an optimally tuned hybrid with spin-orbit coupling gives orthorhombic MgSn2O5 (Cmcm) a theoretical band gap of 4.63 eV. hybrid DFT (HSE06) gives CaF2-type NiSi2 a theoretical band gap of 0.00 eV. r2SCAN+rVV10 gives orthorhombic Ga3O3N (Imm2) a theoretical band gap of 1.45 eV. hybrid DFT (HSE06) gives LaAsO4 (I41/a) a theoretical band gap of 6.26 eV. hybrid DFT (HSE06) predicts that monoclinic B16PoSe15 (Cm) has a theoretical band gap of 2.64 eV. hybrid DFT (HSE06) gives NiGe8As7Te20 (Cm) a theoretical band gap of 0.00 eV. DFT (r2SCAN) predicts that K3AuSn4 (Pmmn) has a theoretical band gap of 0.66 eV. DFT (PBEsol) gives orthorhombic Sc2Ir3Si4 (Cmce) a theoretical band gap of 0.00 eV. DFT (r2SCAN) gives Sr8Cu4Al28C (Pmm2) (no spin) a theoretical band gap of 0.00 eV. DFT (PBEsol) predicts that monoclinic MgNi3P2 (C2/m) has a theoretical band gap of 0.00 eV. hybrid DFT (HSE06) predicts that tetragonal Ba3Tm2O6 (I4/mmm) (remark: 4f levels left out) has a theoretical band gap of 3.90 eV. hybrid DFT (HSE06) gives K2ZrO3 (Pnma) a theoretical band gap of 5.29 eV. hybrid DFT (HSE06) gives tetragonal SrGeO4H2 (I-42d) a theoretical band gap of 6.17 eV. In experiments on Sr2CaTeO6 (P21/c), the band gap is 3.75 eV (monoclinic double perovskite, ceramic, UV-vis diffuse reflectance). hybrid DFT (HSE06) gives Sr2CaTeO6 (P21/c) a theoretical band gap of 5.48 eV. GW (G0W0 from r2SCAN) predicts that tetragonal Be2PbGeP4 (I-4) (start: r²SCAN) has a theoretical band gap of 0.90 eV. hybrid DFT (HSE06) predicts that In7WSe20 (P1) has a theoretical band gap of 1.08 eV. HSE06+D3 gives Y2SiCl2 (R-3m) a theoretical band gap of 0.27 eV. hybrid DFT (HSE06) predicts that monoclinic Al7SbC32N16H32Br24 (C2) has a theoretical band gap of 2.54 eV. DFT (PBEsol) predicts that La8Zn7C8Sb (Cm) has a theoretical band gap of 0.00 eV. DFT (r2SCAN) gives LaAg3S3 (R-3) a theoretical band gap of 1.66 eV. hybrid DFT (HSE06) predicts that monoclinic BiInTa2O8 (P2/c) has a theoretical band gap of 4.46 eV. hybrid DFT (HSE06) gives ErBiCl6 (C2) (remark: 4f levels left out) a theoretical band gap of 5.05 eV. Measurements on Mg2GeO4 (spinel, Fd-3m) find an optical gap of 5.1 eV (film, spectroscopic ellipsometry). DD-r2SCANH with spin-orbit coupling predicts that γ-Mg2GeO4 has a theoretical band gap of 7.06 eV. DFT-LDA predicts that monoclinic Zr15GaSi16 (C2) has a theoretical band gap of 0.00 eV.